First-principles data

As measured, TaP (I41md) has a bulk modulus of 225 GPa (synchrotron XRD in a diamond anvil cell).
Task: estimate the DFT (r2SCAN) result for tantalum phosphide (TaP) in #187.
Answer: bulk modulus 211 GPa

Q: What does SevenNet-l3i5 (machine-learned potential) give for NbTeF2 in #123?
A: The elastic constant C44 is 15.94 GPa, the Poisson's ratio (Hill average) is 0.320, the longitudinal speed of sound in a polycrystal is 5.301 km/s, the transverse speed of sound in a polycrystal is 2.730 km/s and the elastic Debye temperature is 318.5 K.

Q: What does PBE+D3(BJ) give for ordered InSe0.5S0.5 in #164 (-4.5% biaxial strain in the (0001) plane)?
A: The computed band gap is 1.29 eV.

Task: estimate the PBE+U result for Cs2BiAsO4 in #5 (remark: doubtful).
Answer: hole mass (harmonic mean over directions) 3.519 m_e

When Ta (Im-3m) is measured, the bulk modulus is 200 GPa (298 K, isothermal).
Q: What does DFT-PBEsol give for body-centered cubic tantalum?
A: The bulk modulus is 212 GPa.

Q: What does DFT (r2SCAN) give for Ge2As2Te5 in #164 (-2% biaxial strain in the (0001) plane) (remark: doubtful: the gap is so narrow that the bands may be crossed or inverted)?
A: The computed band gap is 0.14 eV.

Experiment gives LiTaO3 (R3c) a band gap of 4.53 eV (powder, diffuse reflectance).
Task: estimate the PW91 result for ilmenite-type lithium tantalate.
Answer: computed band gap 4.40 eV

Q: What does DFT (LDA) give for ScSbSe2Te in R3m?
A: The mean electron mass is 1.05 m_e.

Q: What does DFT-PBEsol give for Al3PAs2 in #156 (+0.5% biaxial strain in the (0001) plane)?
A: The volume is 22.2 Å³/atom.

Q: What does PBE+D4 give for LiAuS2 in #15 (remark: doubtful: it relaxed to a cell whose proportions differ from the given one's by over 8%)?
A: The volume is 17.9 Å³/atom.

Q: What does MACE-MPA-0 (machine-learned potential) give for Sc3YN in Pm-3m?
A: The volume is 19.8 Å³/atom.

Experimentally, InCl (P213) has a volume of 29.56 Å³/atom (diffraction).
Task: estimate the PET-OMat-S (machine-learned potential) result for InCl in Cmcm.
Answer: volume 31.2 Å³/atom

Q: What does LDA (VWN) give for CuAlO2 in P4/mmm?
A: The computed band gap is 0.00 eV.

Task: estimate the DFT-PBEsol result for GeSb in Pm-3m.
Answer: volume 22.0 Å³/atom

Task: estimate the DFT-PBEsol result for LiInAuSn in F-43m (remark: without LO-TO splitting).
Answer: top optical phonon 230 cm-1

Task: estimate the DFT-PBE result for Li2PbMgP2O8 in #147 (-0.8% uniaxial strain along [11-20]) (remark: doubtful).
Answer: mean electron mass 0.73 m_e